We ran BLYP on Y4C2SbAs (P-6m2) and found that its average volume per atom is 22.2 Å3/atom.
When Sr2NI (P63/mmc, #194) (P = 0.5 GPa) is calculated with CHGNet 0.3.0 (machine-learned potential), the average volume per atom is 27.5 Å3/atom. Experiment gives Sr2NI (R-3m) at ambient pressure a volume of 26.69 Å³/atom (150 K, diffraction).
When Ba2Ca2GaSn (P-1) is calculated with HSE06 hybrid DFT, the mean density of states in a window of roughly ±0.4 eV centred on EF is 0.623 states/eV per atom, the highest Γ-point phonon frequency of the simulation cell is 168.0 cm⁻¹ and the mixing energy relative to BaCaGa and BaCaSn in the C2/m structure is -7.998 meV per atom.
We ran DFT-LDA on Na2Al2SSe3 (C2) and found that its formation energy per atom is -1.09 eV/atom.
When BaIrZn3 (I4mm) is calculated with GGA-PBEsol, the average volume per atom is 21.0 Å3/atom.
We ran r2SCAN meta-GGA on ZrPbP2O8 (P-3m1, #164) and found that its lowest Γ-point phonon frequency excluding acoustic modes (imaginary reported as negative) is -68.35 cm⁻¹.
When Sr3BPO3 (P63/mmc, #194) is calculated with GGA-PBEsol, the ε∞ (isotropic average) is 4.877, the n_avg (long-wavelength limit, mean over directions) is 2.208 and the optical birefringence (extraordinary minus ordinary) is -0.092.
When MnCrNb2 (Fm-3m, #225) (under uniaxial strain of +1% in the [001] direction) is calculated with PET-OMat-S (machine-learned potential), the strain-induced change in total energy is 1.204 meV per atom and the uniaxial normal stress (compression negative) is 2.634 GPa.
We ran DFT-LDA on InGa2AlSb4 (I-4) and found that its average volume per atom is 29.3 Å3/atom.
We ran GGA-PBEsol on ZnHg3SeTe3 (Pmm2, #25) (biaxial ε∥ = +0.8%, (001) plane) and found that its lowest Γ-point phonon frequency excluding acoustic modes (imaginary reported as negative) is 20.62 cm⁻¹.
When Sn3CuBa (I4mm, #107) is calculated with WC, the computed bandgap is 0.00 eV.
We ran rVV10 on AgAuBr2Cl2 (P-1) and found that its average volume per atom is 26.3 Å3/atom.
When Al2WTa (Pm, #6) is calculated with PET-OMat-S (machine-learned potential), the shear modulus (VRH average) is 77.08 GPa, the E_VRH is 201.5 GPa, the polycrystalline Poisson's ratio ν (Hill average) is 0.307, the isotropic aggregate VP is 5.063 km s⁻¹, the polycrystalline shear wave velocity is 2.672 km s⁻¹ and the Debye temperature from elastic constants is 352.2 K.
We ran r2SCAN meta-GGA on K2FrF3 (P-3m1, #164) and found that its average volume per atom is 22.1 Å3/atom.
When ZnSnO3 (Amm2) is calculated with HSE06 hybrid DFT, the computed direct gap Eg,dir is 2.182 eV. Experiment gives ZnSnO3 (R-3) an optical gap of 3.7 eV (at an unstated temperature, by optical absorption).
When Pb2SnS2Se (I4/mmm) is calculated with SCAN (remark: doubtful: it includes the strain energy of another functional's geometry), the formation energy per atom is -0.50 eV/atom.
When AlGaSSe2 (Cc, #9) is calculated with PBE0-1/3, the Debye temperature from elastic constants is 277.2 K.
When tetragonal MoB (biaxial ε∥ = -0.8%, (100) plane) is calculated with MACE-MPA-0 (machine-learned potential) (remark: without LO-TO splitting), the highest-frequency Γ mode without LO–TO splitting is 662 cm⁻¹.
When Cu4AuHf (F-43m, #216) is calculated with r2SCAN meta-GGA, the length of lattice vector a is 6.889 Å, the density ρ is 12.79 g/cm^3, the mean nearest-neighbour distance is 2.573 Å, the distance from hafnium to the closest atom in its first coordination shell is 2.856 Å and the distance from Hf to its farthest first-shell neighbor is 2.983 Å.
We ran HISS+SOC on LiCuPt2 (Pmmm, #47) (cell parameters taken from Pt2CuZn) and found that its mean density of states in a window of roughly ±0.2 eV centred on EF is 0.330 states/eV per atom and its average electron speed at the Fermi level is 7.771 10⁵ m/s.
When Ag3SO4F (P-43m) is calculated with HSE06 hybrid DFT, the computed bandgap is 2.62 eV.
We ran HSE06+D3(BJ) on HfSn2S6 (R-3) (at 2 GPa) and found that its computed bandgap is 1.20 eV.
We ran HSE06+D3 on In2TeS4 (C2/m, #12) (biaxial ε∥ = -0.75%, (001) plane) and found that its distance from S to its farthest first-shell neighbor is 2.560 Å.
When P3Cl (Cmc21, #36) is calculated with vdW-DF3-opt2, the lowest Γ-point phonon frequency excluding acoustic modes (imaginary reported as negative) is -127.2 cm⁻¹.
When Cd3ZnTe4 (P3m1, #156) is calculated with r²SCAN+D3(BJ)-ATM, the formation energy per atom is -0.52 eV/atom.
When CrB-type WB (under uniaxial strain of +1.2% in the [010] direction) is calculated with HSE06 hybrid DFT, the average volume per atom is 10.3 Å3/atom. In experiments on unstrained WB (I41/amd), the volume is 10.27 Å³/atom (diffraction).
When COS (R3m, #160) (P = 3 GPa) is calculated with r²SCAN+rVV10, the average volume per atom is 16.4 Å3/atom.
When PtNiRh10 (I4/mmm, #139) is calculated with HSE06 hybrid DFT, the computed bandgap is 0.00 eV.
We ran GGA-PBEsol on ZnV2O6 (C2) (-1.5% biaxial strain in the (100) plane) and found that its b-axis lattice constant is 3.552 Å, its density ρ is 4.077 g/cm^3, its mean nearest-neighbour distance is 1.734 Å and its distance from oxygen to the closest atom in its first coordination shell is 1.658 Å.
When Al2Rh4NbTi (Pmm2, #25) is calculated with GGA-PBEsol, the lowest Γ-point phonon frequency excluding acoustic modes (imaginary reported as negative) is 86.59 cm⁻¹, the total EPC strength λ is 0.547 and the mean free path of electrons at room temperature is 2.256 nm.
When CdCsP (P-6m2, #187) is calculated with GGA-PBEsol, the lowest Γ-point phonon frequency excluding acoustic modes (imaginary reported as negative) is 59.89 cm⁻¹, the average lattice thermal conductivity at room temperature is 1.781 W m-1 K-1, the lattice thermal conductivity perpendicular to the c axis at room temperature is 2.203 W m-1 K-1, the lattice contribution to the c-axis thermal conductivity at room temperature is 0.936 W m-1 K-1 and the average κL at room temperature (isotopically pure) is 1.798 W m-1 K-1.
We ran vdW-DF3-opt1 on Sc5AlN6 (Pmmm) and found that its formation energy per atom is -2.07 eV/atom.